DFT results

- vaterite LuBO₃ [C2/c]: PBE0 calculated lowest direct bandgap 8.20 eV, mass density 7.41 g/cm3, ΔE vs. competing phases -55 meV/atom; vs experiment: LuBO3 (phase not stated): density = 6.9 g/cm³
- PbGeO₃ [P3̄1c]: r2SCAN+rVV10 enthalpy of formation -1.69 eV/atom
- IrSiSb [Pmn21]: DFT (r2SCAN) calculated E_g 0.00 eV
- VInCl₃ [P6₃/mmc]: PBE+U+D3 high-frequency dielectric constant ε_∞ 4.17, frequency of the softest optical mode at the Brillouin-zone center -38 cm^-1, maximum phonon frequency ω_max at Γ (with NAC) 315 cm^-1
- Zr₃Si₇C₇N₃ [P3m1]: DFT-PBE mean atomic volume 11.3 Å³ per atom
- LiHS [Pmc21]: r2SCAN+rVV10 enthalpy of formation -0.87 eV/atom; vs experiment: LiHS (phase not stated): formation enthalpy = -0.869 eV/atom (298 K)
- CaMnO₄H₂ [C2/c]: DFT-PBE enthalpy of formation -1.79 eV/atom
- PdNiNa₂F₆ [R3], element: Pd: r2SCAN+U (U by linear response) r2SCAN bandgap with only the r2SCAN-derived Hubbard U 4.46 eV
- Mo₆ThAs₂S₆ [R3̄]: DFT (r2SCAN) mass density 6.77 g/cm3, ΔE vs. competing phases 168 meV/atom, cohesive energy (E_coh) 5.00 eV/atom, DOS at the Fermi level 0.48 per eV per atom
- AlLiSiC₂ [P3m1]: DFT (r2SCAN) mass density 2.67 g/cm3, cohesive energy (E_coh) 5.12 eV/atom
- K₃P [P6₃/mmc]: hybrid DFT (HSE06) enthalpy of formation -0.24 eV/atom
- FeNa₂O₄ [Cmcm]: r2SCAN+U calculated lowest direct bandgap 2.06 eV
- NbNTe [P4/nmm], compare: mixture: PBE against the same mixture PBE decomposition energy E_d (compound minus competing-phase mixture) 195 meV/atom
- Mn₃O₂S [Cc]: DFT-PBE maximum local magnetic moment 3.64 Bohr magnetons, magnetization 0.00 T, energetic preference for ferromagnetism over the lowest-lying alternative ordering -392.5 meV per magnetic atom
- Zr2FeNiSb2 [I-42d], gap: HSE06, wavelength: 589, thickness: 500: r2SCAN+rVV10 with independent particles and HSE06's gap, where absorption reaches 1 per μm (remark: by direct transitions alone, 0.77 eV above the indirect gap) photon energy at α = 1 × 10⁴ cm⁻¹ 1.72 eV
- TlIrLi₂ [Fm3̄m]: DFT (r2SCAN) enthalpy of formation -0.06 eV/atom
- ScKS₂ [R3̄m]: DFT-PBE mean atomic volume 23.3 Å³ per atom; vs experiment: volume = 22.76 Å³/atom (292 K, diffraction)
- Al₃La₂I₁₂Cl₃ [R3]: DFT (r2SCAN) magnetic moment per atom 0.00 Bohr magnetons per atom
- HgCuKI₄ [I4̄]: r2SCAN+rVV10 mean atomic volume 36.8 Å³ per atom
- PbFCl-type EuOCl: DFT (r2SCAN) bulk modulus 73 GPa
- Pd₄Ti₂Ge₃ [Amm2]: DFT-PBE magnetic moment per atom 0.00 Bohr magnetons per atom
- MgTiB₂O₆ [R3̄]: DFT-PBE magnetic moment per atom 0.00 Bohr magnetons per atom
- ZrYN [P3̄m1]: rev-vdW-DF2 mass density 5.87 g/cm3
- Sn₂GaV₂ [Cmce]: DFT-PBE mass density 7.58 g/cm3, ΔE vs. competing phases -6 meV/atom, cohesive energy (E_coh) 4.07 eV/atom, DOS at the Fermi level 0.58 per eV per atom
- Au₂LuLi₃Ge₂ [P4̄m2]: DFT (r2SCAN) magnetic moment per atom 0.00 Bohr magnetons per atom
- trigonal Cs₃Sb₂Br₉ [P3̄m1]: DFT-PBE mean atomic volume 40.9 Å³ per atom; vs experiment: volume = 37.80 Å³/atom (diffraction)
- InLiSe₂ [P3̄m1]: DFT (r2SCAN) calculated E_g 1.59 eV; vs experiment: InLiSe2 (Pna21): band gap = 2.83 eV (300 K, UV-vis-NIR transmission)
- Co₂₁W₂B₆ [Fm3̄m]: DFT (r2SCAN) mass density 9.85 g/cm3, ΔE vs. competing phases 23 meV/atom, cohesive energy (E_coh) 5.39 eV/atom, DOS at the Fermi level 0.76 per eV per atom
- MgCu2-type SrAl2 [Fd-3m]: DFT (r2SCAN) mass density 3.34 g/cm3, cohesive energy (E_coh) 3.28 eV/atom, DOS at the Fermi level 0.44 per eV per atom; vs experiment: SrAl2 (orthorhombic, Imma): density = 3.12 g/cm³
- Cs3CoF6 [P-1]: r2SCAN+U enthalpy of formation -2.72 eV/atom
- MnLuRbTe₃ [Cmcm]: r2SCAN+rVV10 modulus of rigidity 15 GPa, Young modulus 37 GPa
- cubic BaCl2 [Fm-3m]: DD-r2SCANH with spin-orbit coupling DD-r2SCANH minimum direct gap minus fundamental gap 0.10 eV